normal spinel MgGa$_{2}$O$_{4}$; DFT (LDA); cell volume per atom 10.2 Å^3/atom
vanadium nitride VN (P6$_{3}$/mmc); PET-OMat-S (machine-learned potential); cell volume per atom 8.7 Å^3/atom; vs experimental value: VN (Fm-3m): volume = 8.82 Å³/atom (293 K, diffraction)
Nb$_{2}$SSe$_{3}$ (P$\bar{6}$m2), ε$_{biax}$ = +1% in the (0001) plane; GFN1-xTB (tight binding); cell volume per atom 17.4 Å^3/atom
SnGeSi$_{14}$ (P$\bar{4}$2m), uniaxial strain ∥ [100]: -4.5%; GFN1-xTB (tight binding); strain energy per atom 11.45 meV/atom; longitudinal stress in uniaxial tension (+) or compression (−) -3.439 GPa
cesium lead selenide Cs$_{2}$PbSe$_{3}$ (C2/m), P = 1.5 GPa; HSE06@PBE; computed electronic band gap 0.90 eV
TaWAl6 (C2/m); DFT-PBEsol; average W-site bond length (12 nearest neighbors) 2.777 angstrom
scandium gallium aluminum nitride ScGaAlN$_{3}$ (Cc); SevenNet-0+D3(BJ) (machine-learned potential); min. optical phonon freq. at Γ (imag. as negative) 158.7 cm⁻¹
GaAsP$_{2}$Se$_{6}$ (P2$_{1}$); DFT-PBE (remark: doubtful: it includes the strain energy of another functional's geometry); formation energy per atom -0.07 eV/atom
TiSi$_{2}$C$_{3}$ (P3m1); DFT-PBEsol; a 3.151 angstrom; cell parameter along the c axis 15.65 angstrom; mass per unit volume 3.455 g/cm3; average nearest-neighbor distance ⟨d$_{NN}$⟩ 1.913 angstrom; d$_{min}$(Ti–first shell) 1.970 angstrom; longest Ti–X distance (X = first-shell neighbor) 2.073 angstrom
Ga3PAs2 (Imm2); GFN1-xTB (tight binding); Voigt–Reuss–Hill shear modulus 31.86 GPa; E$_{VRH}$ 81.31 GPa; Poisson's ratio (Voigt–Reuss–Hill average) 0.276; theoretical Vickers hardness (H$_{v}$, empirical model) 4.811 GPa; polycrystalline longitudinal elastic wave velocity v$_{l}$ 4.731 km/s; polycrystalline transverse sound velocity 2.631 km/s
barium sodium rhenium oxide Ba$_{2}$NaReO$_{6}$ (Fm$\bar{3}$m); DFT-HSE06; computed E$_{g}$^dir 3.186 eV
tungsten molybdenum selenide WMoSe$_{4}$ (P$\bar{6}$m2), ε$_{biax}$ = -0.75% in the (0001) plane; GFN1-xTB (tight binding); cell volume per atom 19.1 Å^3/atom
calcium iodide CaI$_{2}$ (Pnnm); DFT-PBEsol; mean clamped-ion dielectric constant 3.988; static refractive index n(0) averaged over directions 1.997; vs experimental value: CaI2 (P-3m1): refractive index = 1.8 (at 410 nm)
BaTaO3 (Pm-3m), -1% biaxial strain in the (111) plane; rev-vdW-DF2; computed electronic band gap 0.00 eV
WC-type HfN; DFT (LDA) (remark: doubtful: it includes the strain energy of another functional's geometry); total energy with respect to the P63/mmc structure 368.8 meV/atom
GeSiN$_{2}$O (Cm), ε$_{biax}$ = -0.75% in the (100) plane; DFT-HSE06; computed E$_{g}$^dir 5.679 eV